Calculated properties

- PbZn5S4Te2 (Cm, No. 8): PET-MAD-S 1.6 (machine-learned potential) V/N 24 Å3/atom
- SiO2 (C2221, No. 20): Tersoff (force field) V/N 16 Å3/atom [experiment: volume 15.08 Å³/atom (diffraction)]
- CuSiO3 (Pmma, No. 51): LDA (remark: not the ground state; doubtful: it relaxed to a cell whose proportions differ from the given one's by over 8%) V/N 10 Å3/atom [experiment: CuSiO3 (R-3): volume 15.50 Å³/atom (diffraction)]
- BaCaAu2P2 (P-3m1, No. 164): r²SCAN V/N 23 Å3/atom
- Cs3RbAu2AsP (Pm, No. 6): LDA V/N 32 Å3/atom
- HgCd2Sn2Te5 (Imm2, No. 44): GGA-PBEsol V/N 28 Å3/atom
- Cu2Al3 (P-3m1), +1% uniaxial strain along [11-20]: HSE V/N 15 Å3/atom
- hexagonal diamond Si (P63/mmc), -1.5% biaxial strain in the (0001) plane: CAM-B3LYP V/N 20 Å3/atom [experiment: unstrained Si (Fd-3m): volume 20.02 Å³/atom (298 K, diffraction)]
- PtAu2 (C2/m, No. 12), uniaxial [100] strain of -1.2%: r²SCAN V/N 17 Å3/atom
- LuNi2B2C (I4/mmm), +1.5% uniaxial strain along [001]: GGA-PBEsol V/N 10 Å3/atom
- Sr2PdPt (R3m, No. 160): PET-MAD-S 1.6 (machine-learned potential) V/N 34 Å3/atom
- WGeSi (F222, No. 22): SevenNet-l3i5 (machine-learned potential) (remark: doubtful: it relaxed to a cell whose proportions differ from the given one's by over 8%) V/N 15 Å3/atom